PET-OMAD-S (machine-learned potential) gives the (010) surface plane of Pt₂GeSi (space group #11) (7.3 Å film) a surface energy γ of 1.50 J/m2. vdW-DF-cx gives a Mo atom occupying a Hf lattice site in Al₄Hf₂C₅ (space group #12) (1 in 6) a density of electronic states g(E) within roughly 0.4 eV on either side of the Fermi level of 0.191 states/eV per atom. MACE-MPA-0 (machine-learned potential) predicts that a neutral O vacancy in sinoite (Si₂N₂O) (40-atom cell, from the pure elements) has a formation energy E_f of 6.13 eV. PBEsol gives a S atom occupying a N lattice site (site 2 of 4) in Si₂GeN₄ (space group #11) (1 in 16) a lattice parameter along the a axis of 7.951 Å, a b lattice parameter of 3.020 Å, a lattice parameter c of 7.815 Å, an average nearest-neighbor distance at the 3-coordinate dopant site of 2.215 Å and a relative variation of the volume per atom of 4.960 %. PBEsol predicts that a neutral In vacancy in rock-salt InN (space group #225) (32-atom cell) (remark: doubtful) has a density of electronic states g(E) within roughly 0.4 eV on either side of the Fermi level of 0.374 states/eV per atom. PBE gives the (11-20) surface plane of Li₂BiNbO₆ (space group #148) (10.3 Å film) (remark: doubtful: it includes the strain energy of another functional's geometry) a surface energy γ of 0.81 J/m2. PBE predicts that the (001) surface plane of RuPd₂NiGe₂ (space group #115) (13.0 Å film) has a mean distance to the closest neighbouring atom of 2.497 Å, a z_max − z_min of the slab's atomic positions of 10.81 Å and a minimum atomic pair distance r_min of 2.452 Å. Experimentally, GaN (P63mc) has an ionisation energy of 7.5 eV (p-type; sum of electron affinity and band gap). PW91 gives the (110) surface plane of zinc-blende GaN (8.0 Å film) an ionization energy of 5.81 eV. r2SCAN gives the (11-20) surface plane of Sn₄C₃Ge (space group #160) (7.5 Å film) an E_vac − E_CBM of 4.17 eV. PBEsol predicts that the (10-10) surface plane of CrMn₃Te₄ (space group #164) (7.1 Å film) (remark: not the ground state; doubtful) has a surface energy γ of 0.59 J/m2. PBEsol predicts that HfSnGe₄Si₂O₁₆ (space group #8) has a volume per atom of 9.7 Å^3/atom. r2SCAN+D3(BJ) gives a 2D sheet of BiSb₅Se₂Te₇ (space group #8) (2 layers) a hole effective mass (harmonic mean over directions) of 1.089 m₀. PBEsol predicts that Y₂ScAlGa₄N₈ (space group #12) has an electron effective mass of 0.50 m₀. PBEsol predicts that the (100) surface plane of HfZrO₄ (space group #65) (13.7 Å film) has a surface energy γ of 1.03 J/m2. PW91 predicts that InVO₃ (space group #155) (remark: doubtful: it includes the strain energy of another functional's geometry) has a formation enthalpy of -2.00 eV atom⁻¹. In the lab, ZrN (Fm-3m) shows a volume of 11.99 Å³/atom (diffraction). LDA predicts that ZrN (space group P63/mmc) has a volume per atom of 11.6 Å^3/atom.